First-principles data

Within r2SCAN meta-GGA, PdAu [R-3m] is found to have a formation energy from the elements of -0.08 eV/atom.
As measured, unstrained Ca3SnO (Pm-3m) has a volume of 22.59 Å³/atom (diffraction). cubic antiperovskite Ca3SnO (ε_[111] = +1.5%, uniaxial) was studied in DFT-LDA, where its volume equals 21.1 Å³ per atom.
Within r2SCAN meta-GGA, Ni4IrCu2 [C2/m] is found to have a formation energy from the elements of 0.06 eV/atom.
Within PET-MAD-S 1.6 (machine-learned potential), PdHgIn4 [P4/mmm] is found to have a volume of 24.0 Å³ per atom.
Tl2NbO3F [I4mm] (-1.5% [100] uniaxial strain, lateral dimensions fixed) was studied in r2SCAN meta-GGA (remark: doubtful), where its shortest bond length from Nb to its first coordination sphere equals 1.822 Å.
Within r2SCAN meta-GGA, MnAl6 [Cmcm] (-2.4% [010] uniaxial strain, lateral dimensions fixed) is found to have an average nearest-neighbor distance ⟨dNN⟩ of 2.456 Å, a shortest bond length from Mn to its first coordination sphere of 2.384 Å and a largest Mn–ligand distance in the first coordination shell of 2.598 Å.
Rh5Ni [P-3m1] was studied in HSE06 hybrid DFT, where its calculated E_gap equals 0.00 eV.
FeSn4 [P4/mcc] was studied in r2SCAN meta-GGA (remark: doubtful), where its volume equals 22.7 Å³ per atom.
TiMnPtAl [F-43m] was studied in PET-OMat-S (machine-learned potential), where its longitudinal wave velocity of the polycrystalline aggregate equals 5.789 km/s, its polycrystalline transverse sound velocity equals 3.254 km/s and its ΘD (elastic) equals 450.4 K.
lithium orthoantimonate [I4/mmm] was studied in DFT-LDA, where its calculated E_gap equals 1.83 eV.
Ti2VSSe5 [P3m1] (+1.5% [11-20]/[1-100] shear strain) was studied in OFR2, where its magnetization M equals 0.12 Bohr magnetons per atom.
Na2Zn2AsP [P-4m2] was studied in TPSS, where its volume equals 19.9 Å³ per atom.
La6GdSe8 [Fm-3m] was studied in r2SCAN meta-GGA, where its density of electronic states g(E) within roughly 0.4 eV on either side of the Fermi level equals 0.581 states/eV per atom, its spin polarization ratio near the Fermi energy equals -8.09 % and its highest spin magnetic moment among all atomic sites equals 7.088 μB.
Within HSE06 hybrid DFT, Bi2STeH2 [P-3m1] is found to have a density of electronic states g(E) within roughly 0.2 eV on either side of the Fermi level of 0.024 states/eV per atom.
HfSnS2Te2 [P-3m1] (-2% equibiaxial strain in (0001)) was studied in rev-vdW-DF2, where its volume equals 25.4 Å³ per atom.
B6As5Sb [Cm] (+2% biaxial strain in the (001) plane, other dimensions held) was studied in GFN1-xTB (tight binding), where its CBM effective mass equals 0.36 mₑ.
YNaSn2S4 [P2/m] was studied in r2SCAN meta-GGA, where its formation energy from the elements equals -1.21 eV/atom.
Experimentally, unstrained RbSmO2 (R-3m) has a volume of 18.23 Å³/atom (diffraction). Within MACE-MPA-0 (machine-learned potential), RbSmO2 [R-3m] (ε_[0001] = +0.75%, uniaxial) is found to have a volume of 18.8 Å³ per atom.
Within optB88-vdW, Co5O8 [F-43m] is found to have a density of electronic states g(E) within roughly 0.4 eV on either side of the Fermi level of 0.918 states/eV per atom, a spin polarization ratio near the Fermi energy of -34.05 % and a highest spin magnetic moment among all atomic sites of 2.550 μB.
Within DFT (PBEsol), vanadium monotelluride [Cmcm] (under biaxial strain of +2% in the (001) plane, other dimensions fixed) is found to have a highest spin magnetic moment among all atomic sites of 1.903 μB, a strain-induced change in total energy of 9.688 meV/atom and an average in-plane stress (σxx + σyy)/2 (tensile > 0) of 3.789 GPa.
CaBiSeS [R3m] was studied in mBEEF, where its density of electronic states g(E) within roughly 0.2 eV on either side of the Fermi level equals 0.601 states/eV per atom and its average electron speed at the Fermi level equals 3.793 10⁵ m/s.
Within HSE06 hybrid DFT, RuCu4Al5 [C2/m] is found to have a volume of 14.2 Å³ per atom.
Within DFT (PBEsol), In3Ga2P2As3 [Imm2] is found to have a formation energy from the elements of -0.23 eV/atom.
Within r2SCAN meta-GGA, Ge4Si5C3 [P3m1] (+0.8% equibiaxial strain in (0001)) is found to have a unit-cell edge length a of 3.562 Å, a length of lattice vector c of 17.58 Å, a mass per unit volume of 4.014 g/cc, an average nearest-neighbor distance ⟨dNN⟩ of 2.077 Å, a shortest bond length from C to its first coordination sphere of 1.888 Å and a largest C–ligand distance in the first coordination shell of 2.151 Å.